Simulation summary

At the PET-MAD-S 1.6 (machine-learned potential) level, orthorhombic HfZr₃O₈ in Amm2 (-1.5% uniaxial strain parallel to [001]) shows a V/N of 11 A^3/atom. At the MACE-MPA-0 (machine-learned potential) level, tetragonal K₃Br₂I in I4/mmm shows a lowest zone-centre optic mode frequency (negative when imaginary) of 32.02 cm-1. At the DFT-PBEsol level, tetragonal Hf₂ZrTiO₈ in P4̄2m (-1.5% biaxial strain parallel to (001)) shows a harmonic average of the effective mass of holes over crystal directions of 2.389 m_e. According to DFT-PBE, trigonal ZnPtSe₂ in P3̄m1 has a near-Fermi-level density of states (DOS, window half-width ≈ 0.4 eV) of 0.532 states/eV per atom. According to rev-vdW-DF2, ZnSn3O4 in P4mm (at 1 GPa) has an a-axis length of 3.859 Å, a lattice parameter c of 9.115 Å, a density of 5.939 g cm⁻³ and a mean NN distance of 2.153 Å. According to PBE+D3(BJ), monoclinic GaB₃N₂P₂ in P2₁/m has an a-axis length of 5.309 Å, a b-axis lattice constant of 3.026 Å, a lattice parameter c of 13.13 Å, a density of 3.025 g cm⁻³, a mean NN distance of 1.690 Å and a β (conventional cell) of 90.83 °. According to PW91, trigonal InTe₂ in P3̄m1 has a V/N of 32 A^3/atom. At the DFT-PBEsol level, hexagonal WMo₆C₇ in P6̄m2 (at 4 gigapascals) shows an a-axis length of 2.879 Å, a lattice parameter c of 19.61 Å, a density of 9.952 g cm⁻³, a mean NN distance of 2.173 Å, a d_min(C–first shell) of 2.172 Å and a longest C–neighbour distance in the first coordination sphere of 2.179 Å. At the DFT-r2SCAN level, orthorhombic GeSi₂C₂Sn in Imm2 (-0.75% biaxial strain parallel to (010)) shows a longest Sn–neighbour distance in the first coordination sphere of 2.401 Å and an out-of-plane strain normal to (010) of 0.540 %. At the DFT-PBEsol level, Ti4CrMoN6 in C2/m (+1.2% uniaxial strain along [100]) shows a longest Mo–neighbour distance in the first coordination sphere of 2.183 Å and a ⟨ε⊥⟩ of -0.342 %. According to SCAN, cubic Mn₃GaN in Pm3̄m (remark: doubtful) has a V/N of 12 A^3/atom. As measured, it has a volume of 11.85 Å³/atom (diffraction). According to PET-OMat-S (machine-learned potential), rhombohedral MoCo₃GeSi₃ in R3 has a lowest zone-centre optic mode frequency (negative when imaginary) of 115.6 cm-1.